r²SCAN run on YMg3Si4 (space group Amm2) finished: V/N = 19.8 Å³ per atom
HSE run on tetragonal NbO4Y (space group I41/amd) finished: V/N = 14.5 Å³ per atom; vs experiment: NbO4Y (C2/c): volume 12.22 Å³/atom (diffraction)